Computed values

Crystal  Symmetry  System  Method  Remark  Calculated band gap [eV]  experimental value
TiCoNi2Al2(010) surface  Cmmm, no. 65  12.4 Å thick film  HSE06  -  0.00  -
Cu5Hg2Ga  Fmmm, no. 69  -  HSE06  -  0.00  -
PtNi2Cu3(010) surface  Cm, no. 8  6.5 Å thick film  PBEsol  -  0.00  -
CaTiF6  Fm-3m, no. 225  -  HISS  -  8.18  -
B2 LiTl  -  -  r²SCAN+SOC  -  0.00  -
Ba2RhAuN  P4/mmm, no. 123  -  LDA  -  0.00  -
HgMg2SeSTe  Cm, no. 8  -  HSE06  -  1.06  -
La2Cr2CSi2  I4/mmm  (100) surface, 6.0 Å film  HSE06  -  0.00  -
Ni3Cu5In4(10-10) surface  P-3m1, no. 164  3.7 Å thick film  PBEsol  -  0.00  -
PdNb2Te6  C2/m  sheet, 2 layers  HSE06+D3(BJ)  -  0.00  -
Au5Cu2(001) surface  C2/c, no. 15  10.9 Å thick film  PBEsol  -  0.00  -
Ti3Co5Al2(110) surface  P4/mmm, no. 123  4.1 Å thick film  r2SCAN  doubtful  0.00  -
V5MoMn4(101) surface  P4/mmm, no. 123  11.3 Å thick film  HISS  -  0.00  -
Cd2SiF8  C2/m  -  DD-r²SCANH  -  9.07  -
Ca2OCl2  P-3m1, no. 164  -  HISS  -  6.58  -
ordered W0.5Mo0.5SSe  P2/m, no. 10  isolated sheet, 3 ML  HISS+SOC  -  1.64  W0.5Mo0.5SSe (alloy, P63/mmc): optical gap 1.74 eV (nanostructure, UV-Vis absorbance)
CuAgO2  I4122, no. 98  -  N12  -  0.00  -
Ca2ZrSnP3N  Pm, no. 6  -  HSE06  -  0.00  -
Pb4SnSe2Te3  Cm, no. 8  -  HSE06  -  0.85  -
ZrAsS  Immm, no. 71  -  r²SCAN-L  -  0.00  -
Zr3B4(100) surface  Immm, no. 71  8.0 Å thick film  r2SCAN  -  0.00  -
Ba2Cu3BiO6(101) surface  P4/mmm, no. 123  3.7 Å thick film  PBEsol+DMFT  -  0.00  -
Ru3Ir2Ni(11-20) surface  P3m1, no. 156  4.0 Å thick film  HSE06  -  0.00  -
ScRuSi  P-62m  -  HISS+SOC  -  0.00  ScRuSi (Pnma): band gap 0 eV (a metal, no gap)